With r2SCAN+D3(BJ), we obtain for Cs2CdF2Cl2 in P4/mmm, no. 123 a formation energy per atom of -2.36 eV atom⁻¹.
Calculations on WMoO6 in P4mm with SevenNet-l3i5 (machine-learned potential) (remark: without LO-TO splitting) yield a top zone-centre optical mode of 979 cm^-1.
Calculations on gold (Au) in I4/mmm, no. 139 with PBE+D3(BJ)+SOC yield a DOS within ~0.2 eV of EF of 0.295 states/eV per atom and a Fermi-surface average of vF of 13.17 10⁵ m/s.
Calculations on AsTe in Fm-3m, no. 225 (+0.5% equibiaxial strain in (001)) with LDA yield a V/N of 24.6 Å³/atom.
With SCAN, we obtain for Sc3Si2N3O4 in I-4m2, no. 119 (remark: doubtful: it includes the strain energy of another functional's geometry) a formation energy per atom of -2.39 eV atom⁻¹.
Calculations on NaTlSb2Te4 in C2/m, no. 12 with PBEsol yield a formation energy per atom of -0.32 eV atom⁻¹.
Calculations on Tl2PbSnICl5 in Pmmm, no. 47 with PBE yield a V/N of 38.5 Å³/atom.
With PBEsol, we obtain for TaV3Si3Ge in Pm, no. 6 (remark: doubtful: the cells may differ in a second way, such as a distortion that only some of them made, so their differences needn't come from the stated change) a formation energy per atom of -0.33 eV atom⁻¹.
With PBEsol, we obtain for FePt2Ni9 in P4/mmm, no. 123 (+2% equibiaxial strain in (110)) a magnetic moment of 0.76 μ_B/atom.
With PET-OMat-S (machine-learned potential), we obtain for PtCuAl2 in P4/mmm, no. 123 a V/N of 14.1 Å³/atom.
With PBEsol, we obtain for K5LiS6 in Amm2, no. 38 an electron effective mass of 0.49 m0.
Calculations on HfWN2 in Pmm2, no. 25 with PBE yield a V/N of 11.0 Å³/atom.
With PBEsol, we obtain for Y2CdSe4 in P3m1, no. 156 (P = 1.5 GPa) a cell parameter a of 4.611 Å, a lattice constant c of 12.04 Å, a density ρ of 4.542 g/cm^3, a ⟨dNN⟩ of 2.616 Å, a d_min(Se–first shell) of 2.473 Å and a d_max from Se to its first coordination shell of 2.877 Å.
With PBEsol, we obtain for zeta′-Au5Sn (-0.75% equibiaxial strain in (0001)) (remark: doubtful: the k-mesh, or the interpolation on it, may be too coarse) a V/N of 17.9 Å³/atom. In experiments on unstrained Au5Sn (R32), the volume is 17.88 Å³/atom (diffraction).
Calculations on CaTi2ZrO6 in Fm-3m, no. 225 with PBE yield a DOS within ~0.2 eV of EF of 0.540 states/eV per atom.
Calculations on Ca2ZrTiO6 in I4/m (on the lattice of Sr2ZrTiO6) with HSE06 yield a calculated VBM–CBM gap of 4.18 eV.